Calculated properties

According to SCAN0, Ba3In2O6 (space group I4/mmm) (-1.6% biaxial strain in the (001) plane) has a computed band gap of 3.23 eV. Measurements on unstrained Ba3In2O6 (tetragonal, I4/mmm) find a band gap of 2.8 eV (powder).
According to HSE12s, chalcopyrite CdGeAs₂ has a computed band gap of 0.56 eV. In the lab, it shows a band gap of 0.53 eV (0 K).
According to PBE0-1/3, rhombohedral SrPdBr₆ (space group #148) has a computed band gap of 3.12 eV.
At the HSE level, PbPtO4 (space group P2/m) (on the lattice of SnPtO4) shows a computed band gap of 1.72 eV.
At the DSH level, tetragonal KNaMnH₆ (space group #119) shows a computed band gap of 4.78 eV.
According to HSE, Nb4Cu3Rh (space group Pmmm) has a computed band gap of 0.00 eV.
According to GGA-PBEsol, trigonal BeSnZnSe₃ (space group #156) has a computed band gap of 0.57 eV.
At the HISS level, tetragonal LiAgGa₂Se₄ (space group #82) shows a computed band gap of 2.83 eV. In the lab, Li0.5Ag0.5GaSe2 (alloy, I-42d) shows a band gap of 2.2 eV.
At the rev-vdW-DF2 level, monoclinic PdSnSe₄ (space group #12) (initialized in the P1̄ phase) shows a computed band gap of 0.00 eV.
According to GGA-PBEsol, Ba2TlPCl2 (space group P-6m2) (+4.5% biaxial strain in the (0001) plane, other dimensions held) has a computed band gap of 0.46 eV.
According to TASK, tetragonal LaTa₂Ge₂ (space group #139) (+0.75% biaxial strain parallel to (100)) has a computed band gap of 0.00 eV.
According to PBE0, Yb4As2O (space group I4/mmm) (remark: 4f levels left out) has a computed band gap of 2.23 eV.